Q: What does HSE06@PBE give for PbSiPAs (space group R3m)?
A: The computed direct gap Eg,dir is 1.585 eV.

Task: estimate the DFT-r2SCAN result for germanium carbide (GeC) (space group P3m1, #156) (-1.5% (0001) biaxial strain).
Answer: computed direct gap Eg,dir 3.911 eV

Q: What does DFT-r2SCAN give for lanarkite (Pb₂SO₅) (+2% (001) biaxial strain)?
A: The computed direct gap Eg,dir is 3.608 eV.

Q: What does PBE0 give for 2H delafossite copper indium oxide ([11-20], [0001] shear strain component = +2.4%)?
A: The computed direct gap Eg,dir is 3.184 eV.

Q: What does DFT-PBEsol give for a sheet of YSnSbS4 (on the lattice of ScSnSbS4)?
A: The computed direct gap Eg,dir is 1.090 eV.

Q: What does GFN1-xTB (tight binding) give for ordered Mo₀.₅W₀.₅S₂ (space group P-6m2, #187) (+1.6% biaxial strain parallel to (0001), zero out-of-plane strain) (remark: doubtful: it relaxed to a cell whose proportions differ from the given one's by over 8%)?
A: The computed direct gap Eg,dir is 0.933 eV.
Experiment gives unstrained Mo0.5W0.5S2 (alloy, P63/mmc) a smallest direct gap of 1.86 eV (300 K, A exciton transition energy, exciton binding not added).

Q: What does DFT-HSE06 give for double perovskite Cs₂NaYBr₆?
A: The computed direct gap Eg,dir is 5.526 eV.

Q: What does DFT-PBE give for 2H-carborundum (space group P6₃mc, #186) (wurtzite input cell)?
A: The computed direct gap Eg,dir is 3.960 eV.
In the lab, SiC (cubic, F-43m) shows a smallest direct gap of 6.0 eV (300 K).

Task: estimate the DFT-HSE06 result for BaPbTi₂O₆ (space group Pmm2, #25) (+3% (100) biaxial strain).
Answer: computed direct gap Eg,dir 4.082 eV

Q: What does HSE06@PBE give for Cs3LuH3Br3 (space group R3m) (at 1 GPa)?
A: The computed direct gap Eg,dir is 4.975 eV.

Task: estimate the GW (G0W0@PBE) result for calcium carbodiimide (CaCN₂) (space group R-3m, #166) (+1% (0001) biaxial strain).
Answer: computed direct gap Eg,dir 6.074 eV

Task: estimate the HSE06@PBE result for Ba₂CaAs₂ (space group Cmc2₁, #36) (+2.4% (001) biaxial strain).
Answer: computed direct gap Eg,dir 1.640 eV

Task: estimate the vdW-DF result for MgCdGe₂P₄ (space group I-4, #82) (+1.2% (001) biaxial strain).
Answer: computed direct gap Eg,dir 1.392 eV

Task: estimate the DFT-HSE06 result for PdF2-type magnesium difluoride (pressure: 20 GPa).
Answer: computed direct gap Eg,dir 10.49 eV
In experiments on MgF2 (P42/mnm) at ambient pressure, the band gap is 12.2 eV.

Task: estimate the GW (G0W0@PBE) result for titania (TiO₂) (space group P3₁21, #152).
Answer: computed direct gap Eg,dir 5.713 eV
As measured, TiO2 (anatase, I41/amd) has a smallest direct gap of 3.5 eV.

Task: estimate the revPBE+D3 result for Ba2InSbSe5 (space group Cmc21).
Answer: computed direct gap Eg,dir 1.275 eV

Task: estimate the DFT-r2SCAN result for open-framework elemental silicon (Si24) (space group Cmcm, #63).
Answer: computed direct gap Eg,dir 0.783 eV
When Si (Cmcm) is measured, the smallest direct gap is 1.51 eV (single crystal, optical absorption).

Q: What does PBE+D3(BJ) give for ordered CsCl₀.₅Br₀.₅ (space group P4/mmm, #123) (+3.6% biaxial strain parallel to (001), zero out-of-plane strain)?
A: The computed direct gap Eg,dir is 4.435 eV.

Q: What does DFT-PBEsol give for cubic K3ScF6 (space group Fm-3m)?
A: The computed direct gap Eg,dir is 6.302 eV.

Task: estimate the HSE06@PBE result for CdZnSeTe (space group P3m1, #156) (ε_[11-20] = +1.6%, uniaxial).
Answer: computed direct gap Eg,dir 1.507 eV

Task: estimate the HSE06@PBE result for a freestanding sheet of ZrSSe.
Answer: computed direct gap Eg,dir 2.314 eV

Q: What does HSE06@PBE give for WMo₃S₃Se₅ (space group P3m1, #156) (+1.6% (0001) biaxial strain)?
A: The computed direct gap Eg,dir is 1.887 eV.

Task: estimate the DFT-PBEsol result for LiAlCo₄Se₈ (space group F-43m, #216).
Answer: computed direct gap Eg,dir 0.381 eV

Q: What does DFT-PBEsol give for InAl₂P₃ (space group P3m1, #156) (uniaxially strained by +2% along [1-100], zero transverse strain)?
A: The computed direct gap Eg,dir is 1.506 eV.